DFT results

[r2SCAN] RuAl, (110) film, about 12 Å thick, with Ti for the outermost Al: electronic density of states near the Fermi level (within about 0.2 eV) = 0.585 states/eV per atom
[WC] ZnCo3Si5 [P3m1, #156], (11-20) surface, 5.7 Å thin film: electronic density of states near the Fermi level (within about 0.2 eV) = 0.578 states/eV per atom
[PBEsol] NiCuAl2 [P4/mmm], (110) surface, 4.1 Å film: electronic density of states near the Fermi level (within about 0.2 eV) = 0.360 states/eV per atom
[r2SCAN] 1H-CaAlSi [P-6m2], (11-20) surface, 16.8 Å film: electronic density of states near the Fermi level (within about 0.2 eV) = 0.343 states/eV per atom
[LDA] Ni: electronic density of states near the Fermi level (within about 0.2 eV) = 1.591 states/eV per atom, mean carrier speed at the Fermi energy = 2.986 10⁵ m/s, spin polarization near the Fermi level = -79.55 %, largest local magnetic moment (spin contribution) = 0.633 μ_B; vs measured: ordered moment = 0.62 μB (for Ni, neutron scattering)
[PBE+D3(BJ)] Ga3N2As [I-4m2, #119], (100) surface, 5.3 Å thin film: electronic density of states near the Fermi level (within about 0.2 eV) = 0.147 states/eV per atom
[PBE] Sn8AuPd [C222, #21], (010) surface, 11.6 Å thin film (remark: doubtful): electronic density of states near the Fermi level (within about 0.2 eV) = 0.448 states/eV per atom
[PBE] HfTiSe4 [C2/m], sheet, 1 layer (remark: doubtful): electronic density of states near the Fermi level (within about 0.2 eV) = 0.177 states/eV per atom
[PBEsol] TiO2, film, in (110) orientation,, thickness ≈ 8 Å, Se substituted for the outermost O: electronic density of states near the Fermi level (within about 0.2 eV) = 0.655 states/eV per atom, spin polarization near the Fermi level = 39.01 %, largest local magnetic moment (spin contribution) = 0.221 μ_B
[PBEsol] Al5Ni [P2/m, #10], (001) surface, 6.6 Å thin film: electronic density of states near the Fermi level (within about 0.2 eV) = 0.496 states/eV per atom
[LDA] AgTi2 [I4/mmm, #139], (001) surface, 6.0 Å thin film: electronic density of states near the Fermi level (within about 0.2 eV) = 2.094 states/eV per atom
[PBE] NbTi2Zr2N5 [C2/m, #12]: electronic density of states near the Fermi level (within about 0.2 eV) = 0.403 states/eV per atom
[PW91] NiZrSi2 [Pmn2_1, #31]: electronic density of states near the Fermi level (within about 0.2 eV) = 0.294 states/eV per atom
[PBEsol] NiGe [Pmmn, #59]: electronic density of states near the Fermi level (within about 0.2 eV) = 0.333 states/eV per atom, mean carrier speed at the Fermi energy = 5.801 10⁵ m/s
[PBEsol] C54 TiGe2 [Fddd, #70], (100) surface, 3.8 Å thin film: electronic density of states near the Fermi level (within about 0.2 eV) = 0.673 states/eV per atom
[PBE] 2H-TaS2, two-dimensional structure, 5 layers thick: electronic density of states near the Fermi level (within about 0.2 eV) = 0.743 states/eV per atom